Calculated properties

With r2SCAN, we obtain for trigonal ordered Mg0.5Zn0.5S in P3m1 (under uniaxial strain of +3% in the [1-100] direction, other dimensions fixed) a computed band gap of 2.8 eV.
Calculations on monoclinic Sn2O3 in C2/m ((001) plane strained biaxially by -1%) with rVV10 yield a mean atomic volume of 16 A^3/atom.
With r2SCAN, we obtain for Si3N in P6322 a mean atomic volume of 12 A^3/atom.
Calculations on CoInSn4 in P4/mmm (on the lattice of CoAuSn4) with r2SCAN yield an avg. NN distance rNN of 2.707 Å and an average In-site bond length (8 nearest neighbors) of 2.915 Å.
With BLYP, we obtain for NiAs-type PtSn in P63/mmc an electronic DOS in a window of about ±0.2 eV centered on the Fermi energy of 0.470 states/eV per atom and a mean carrier speed at the Fermi energy of 8.078 10⁵ m/s.
With DSH, we obtain for FrRbK2OI2 in I4mm a computed band gap of 4.3 eV.
With PBEsol, we obtain for tetragonal ordered TiIn0.5Al0.5 in I-4m2 a bulk modulus B of 112 GPa.
With SevenNet-l3i5 (machine-learned potential), we obtain for hexagonal ZrVAs2 in P63mc (remark: not the ground state) a bulk modulus B of 108 GPa.
Calculations on rhombohedral ordered Cs0.5K0.5Br in R-3m (under 1 GPa pressure) with HSE12 yield a lowest optical phonon frequency at Γ (imaginary shown as negative) of 65.71 cm⁻¹.
Calculations on cubic PdPtIn2 in Fm-3m (cell parameters taken from PdNiIn2) with r2SCAN yield an avg. NN distance rNN of 2.771 Å and an average Pt-site bond length (8 nearest neighbors) of 2.771 Å.
With r2SCAN, we obtain for tetragonal BaMgZrSe4 in P4/nbm a mean atomic volume of 33 A^3/atom.
Calculations on rhombohedral LiInS2 in R3m with PBEsol (remark: doubtful) yield a κL along the c axis at room temperature of 3.975 W/(m K). In the lab, LiInS2 (Pna21) shows a thermal conductivity of 7.6 W/(m K) (along c, 300 K).
With Stillinger-Weber (force field), we obtain for rhombohedral CdZn4Se4Te in R3m (+1.6% biaxial strain in (11-20), no Poisson relaxation) a strain energy Es of 5.856 meV per atom and a direction-averaged in-plane stress σip (positive for tension) of 2.316 GPa.
Calculations on tetragonal B2PAs in P-4m2 with Hartree-Fock yield a computed smallest valence-to-conduction band gap at the same k-point of 7.805 eV.
Calculations on monoclinic CsVI6 in C2/m with r2SCAN (remark: doubtful: it relaxed to a cell whose proportions differ from the given one's by over 8%) yield a ΔEf of -0.9 eV atom⁻¹.
With r2SCAN, we obtain for dolomite-type BaB2TiO6 a ΔEf of -3.1 eV atom⁻¹.
With r2SCAN, we obtain for CdGa4Sb4Te in R3m a ΔEf of -0.3 eV atom⁻¹.
With BEEF-vdW, we obtain for Ag2ZnSiS2TeSe in Cm a bulk modulus B of 44 GPa.
With r2SCAN+rVV10, we obtain for trigonal VSiGe in P3212 an electronic DOS in a window of about ±0.4 eV centered on the Fermi energy of 0.462 states/eV per atom.
With PBEsol, we obtain for tetragonal LuRuIn5 in P4/mmm a ΔEf of -0.3 eV atom⁻¹.
With r2SCAN, we obtain for Be2Hg2SeS3 in Pm a directionally averaged hole effective mass (harmonic mean) of 0.433 m_0 and a highest Γ-point phonon frequency of the simulation cell of 572.7 cm⁻¹.
Calculations on rhombohedral ordered In0.5Al0.5N in R3m ((10-10) plane strained biaxially by +1.6%) with PBEsol+D3 yield a computed smallest valence-to-conduction band gap at the same k-point of 0.724 eV. When In0.5Al0.5N (alloy, wurtzite, P63mc) is measured, the optical gap is 2.56 eV (film, sputtered on sapphire, degenerate n-type 10^20-10^21 cm-3, Burstein-Moss shifted).
Calculations on orthorhombic CrNi5 in Cmmm (cell parameters taken from WNi5) with r2SCAN (remark: without LO-TO splitting) yield a highest optical phonon frequency at Γ of 273 cm⁻¹.
Calculations on cubic HfNb2O7 in Pa-3 with PBEsol yield a directionally averaged hole effective mass (harmonic mean) of 6.184 m_0, an arithmetic mean of the Voigt and Reuss shear moduli of 27.73 GPa, a Hill-averaged Young's modulus of 71.28 GPa, a C11 of 102.4 GPa and a C12 of 31.73 GPa.